{"compound": "ordered WReSe₃.₅Te₀.₅", "space_group": "Pm, no. 6", "system": "ε_[100] = +1.5%, uniaxial", "method": "PBE+D3(BJ)", "distance from Se to its farthest first-shell neighbor [angstrom]": 2.601, "average transverse strain [%]": -0.347}
{"compound": "TlInTe", "space_group": "Pnma, no. 62", "method": "HSE06 hybrid DFT", "calculated band gap [eV]": 0.00}
{"compound": "SnZnTeSe", "space_group": "R3m", "method": "SevenNet-0 (machine-learned potential)", "B_0 [GPa]": 40}
{"compound": "MgGeN₂", "space_group": "P3m1, no. 156", "method": "DFT (PBE)", "a [angstrom]": 3.244, "cell length c [angstrom]": 5.409, "crystal density [g/cm^3]": 4.209, "average nearest-neighbor distance ⟨d_NN⟩ [angstrom]": 1.893, "shortest N nearest-neighbour distance [angstrom]": 1.774, "distance from N to its farthest first-shell neighbor [angstrom]": 2.169, "measured": "MgGeN2 (Pna21): density = 4.41 g/cm³ (X-ray density, X-ray powder diffraction)"}
{"compound": "BiAg₃", "space_group": "Pm-3m, no. 221", "method": "DFT (PBE)", "remark": "without LO-TO splitting", "highest Γ-point phonon frequency [1/cm]": 116}
{"compound": "zinc-blende AlAs", "space_group": "F-43m", "method": "r2SCAN meta-GGA", "calculated lowest direct bandgap [eV]": 2.637, "measured": "smallest direct gap = 3.1 eV (0 K, at zone centre)"}
{"compound": "Sn₃ZrS₈", "space_group": "R-3m, no. 166", "system": "ε_[0001] = +3.6%, uniaxial", "method": "DFT (PBEsol)", "a [angstrom]": 7.285, "cell length c [angstrom]": 18.54, "crystal density [g/cm^3]": 4.115, "average nearest-neighbor distance ⟨d_NN⟩ [angstrom]": 2.574, "shortest Zr nearest-neighbour distance [angstrom]": 2.596, "distance from Zr to its farthest first-shell neighbor [angstrom]": 2.596}
{"compound": "PtNiGeSi", "space_group": "P21/m", "system": "+4.5% shear strain between [001] and [010]", "method": "optB88-vdW", "near-Fermi-level density of states (DOS, window half-width ≈ 0.2 eV) [states/eV per atom]": 0.370}
{"compound": "BiNaSe₂", "space_group": "R-3m, no. 166", "method": "DFT (PBEsol)", "average volume per atom [Å3/atom]": 26.4}
{"compound": "Ru₂TaTi", "space_group": "Fm-3m, no. 225", "method": "DFT (PBE)", "average electron speed at the Fermi level [10⁵ m/s]": 3.400}
{"compound": "AgBF₄", "space_group": "Cmcm, no. 63", "method": "r2SCAN meta-GGA", "remark": "without LO-TO splitting", "highest Γ-point phonon frequency [1/cm]": 1069}
{"compound": "NiCoGeSi", "space_group": "Pmm2, no. 25", "system": "biaxial ε_∥ = -2%, (100) plane", "method": "LAK", "remark": "doubtful: the average over energy may be far from the value at the Fermi level itself, and can even change the other way", "near-Fermi-level density of states (DOS, window half-width ≈ 0.2 eV) [states/eV per atom]": 0.546}
{"compound": "ordered In₀.₃₇₅Ga₀.₆₂₅Se", "system": "2D slab", "method": "DFT (PBE)", "remark": "doubtful", "hole effective mass (harmonic mean over directions) [mₑ]": 4.338}
{"compound": "B2 ScAg", "space_group": "Pm-3m, no. 221", "method": "DFT (PBE)", "average volume per atom [Å3/atom]": 20.2, "measured": "volume = 19.86 Å³/atom (diffraction)"}
{"compound": "wurtzite ZnS", "method": "PBE0", "calculated band gap [eV]": 3.99, "measured": "band gap = 3.91 eV (2H, 2 K, gap at Gamma)"}
{"compound": "Ni₂FeW₃B", "space_group": "Fd-3m, no. 227", "method": "DFT (PBE)", "average volume per atom [Å3/atom]": 12.5}
{"compound": "ordered Sr₀.₅Ca₀.₅Hf₀.₅Zr₀.₅O₃", "space_group": "F-43m, no. 216", "method": "WC", "remark": "doubtful: it includes the strain energy of another functional's geometry", "E_form [eV atom⁻¹]": -3.52}
{"compound": "ordered Mg₀.₅Cd₀.₅Al₂O₄", "space_group": "F-43m, no. 216", "method": "DFT (PBEsol)", "ν_H": 0.312, "v_L (polycrystal) [km s⁻¹]": 8.246, "shear sound speed (polycrystalline) [km s⁻¹]": 4.309, "θ_D from the mean sound velocity [K]": 664.7}
{"compound": "Zn3Sb2", "space_group": "Pn-3m", "system": "at 4.5 GPa", "method": "r2SCAN meta-GGA", "remark": "doubtful", "near-Fermi-level density of states (DOS, window half-width ≈ 0.2 eV) [states/eV per atom]": 0.240}
{"compound": "HgMnS₂", "space_group": "P-4m2, no. 115", "method": "PET-OMat-S (machine-learned potential)", "remark": "not the ground state", "G_Hill [GPa]": 15.14, "Hill Young's modulus E_H [GPa]": 41.57, "c11 [GPa]": 81.46, "c12 [GPa]": 35.08, "c13 [GPa]": 48.57, "c33 [GPa]": 62.45}
{"compound": "SnSe", "system": "sheet", "method": "DFT (PBE)", "average nearest-neighbor distance ⟨d_NN⟩ [angstrom]": 2.715, "out-of-plane distance between the outermost atoms [angstrom]": 2.716, "a [angstrom]": 4.308, "average Sn-site bond length (5 nearest neighbors) [angstrom]": 2.980}
{"compound": "RuNi", "space_group": "P4/mmm", "system": "+4.5% shear strain between [001] and [100]", "method": "DFT (PBEsol)", "near-Fermi-level density of states (DOS, window half-width ≈ 0.2 eV) [states/eV per atom]": 1.368, "average electron speed at the Fermi level [10⁵ m/s]": 3.691, "ΔE vs. the undeformed cell [meV atom⁻¹]": 14.74, "shear stress component [GPa]": 8.843}
{"compound": "Ga2Al2AsP3", "space_group": "Fmm2", "system": "+2% uniaxial strain along [010], other dimensions held", "method": "HSE06@PBE", "calculated band gap [eV]": 1.98}
{"compound": "ordered CsBr₀.₅I₀.₅", "space_group": "P4/mmm, no. 123", "method": "DFT (PBEsol)", "B_0 [GPa]": 11}